| Crystal | Symmetry | Case | Theory | Result | experiment |
|---|---|---|---|---|---|
| monoclinic BaMn3O6 | C2/m, monoclinic | - | r2SCAN | formation energy -2.30 eV/atom | - |
| monoclinic CsOsRe2Se4Cl3 | Cc, monoclinic | - | r2SCAN+rVV10 | modulus of elasticity in shear 7 GPa; tensile modulus 20 GPa | - |
| Hg2Sn3Se8 | C2/m | - | r2SCAN+rVV10 | modulus of elasticity in shear 15 GPa; tensile modulus 40 GPa | - |
| monoclinic In5Bi2Te(20-1) | Cm, monoclinic | - | r2SCAN+rVV10 | surface energy 0.47 J/m2 | - |
| GdCuO2 | R-3m | - | r2SCAN+U | mass density 6.54 g cm⁻³; energy relative to competing phases 19 meV per atom | - |
| stannite Cu2ZnSiTe4 | - | aluminum interstitial defect (Al(i)) | r2SCAN+rVV10, against HSE06's band edges | deepest defect level measured from the nearest band edge 0.14 eV | - |
| triclinic Ca2Bi10O17 | P1, triclinic | molybdenum dopant on a bismuth site (Mo(Bi)) | the study of a defect in HSE06 (with r2SCAN+rVV10's lattice and size correction) | donor level below the CBM (HSE06) 0.61 eV; defect acceptor ionization energy EA − EV calculated with HSE06 2.97 eV; min(ET − EV, EC − ET) for the deepest defect level in HSE06 1.49 eV | - |
| monoclinic Sc4V23FeGe24(11-1) | C2, monoclinic | - | r2SCAN | surface energy 1.88 J/m2 | - |
| tetragonal TlGaSe2 | I4/mcm, tetragonal | - | DD-r2SCANH with spin-orbit coupling | computed band-gap energy 1.03 eV | TlGaSe2 (C2/c): band gap = 1.93 eV |
| monoclinic Ba2CaP2 | P21/c, monoclinic | - | r2SCAN+rVV10 | mass density 3.78 g cm⁻³; energy relative to competing phases 0 meV per atom; cohesion energy 4.06 eV/atom | - |
| rock-salt BaPo | - | - | r2SCAN+rVV10 | formation energy -1.87 eV/atom | - |
| antiperovskite Sr3PbO | Pm-3m | - | r2SCAN+rVV10 | mass density 5.94 g cm⁻³; energy relative to competing phases -56 meV per atom; cohesion energy 4.06 eV/atom; density of states at the Fermi level 0.00 per eV per atom | - |
| W5Si3-type V5Si3(112) | - | - | PBEsol | work function 4.05 eV | - |
| orthorhombic CuPS | Pnma, orthorhombic | - | HSE06 | total magnetic moment per atom 0.00 μB/atom | - |
| trigonal Mn4FeGe3(10-12) | P-31m, trigonal | slab: large | BEEF-vdW, on RPBE's structures | adsorption energy ΔE_O calculated with the BEEF-vdW functional -0.74 eV | - |
| LiMgPdSb | F-43m | - | r2SCAN+rVV10 | total magnetic moment per atom 0.00 μB/atom | - |
| trigonal Pd3P2S8 | P-3m1, trigonal | - | HSE06+D3 | volume 21.8 Å3/atom | volume = 22.54 Å³/atom (diffraction) |
| BaSr11Lu24O48 | Imm2 | - | r2SCAN | total magnetic moment per atom 0.00 μB/atom | - |
| Pd4Au3Zn | I4/mmm | - | r2SCAN | volume 15.7 Å3/atom | - |
| orthorhombic BaPd2In | Pmmn, orthorhombic | - | r2SCAN | computed band-gap energy 0.00 eV | - |
| monoclinic La2C2Te | C2/c, monoclinic | - | r2SCAN+rVV10 | formation energy -0.99 eV/atom | - |
| orthorhombic La3InTe2 | Immm, orthorhombic | - | HSE06 | computed band-gap energy 0.00 eV | - |
| cubic ZnSc2O4 | Fd-3m, cubic | - | a hybrid's calculation of manganese's light (HSE06 ΔSCF on r2SCAN+U's structure, scaled to measurement) | Mn²⁺ emission energy 2.476 eV | - |
| orthorhombic ordered Mg0.5Cd0.5Se | Pna21, orthorhombic | - | r2SCAN+rVV10 | total magnetic moment per atom 0.00 μB/atom | - |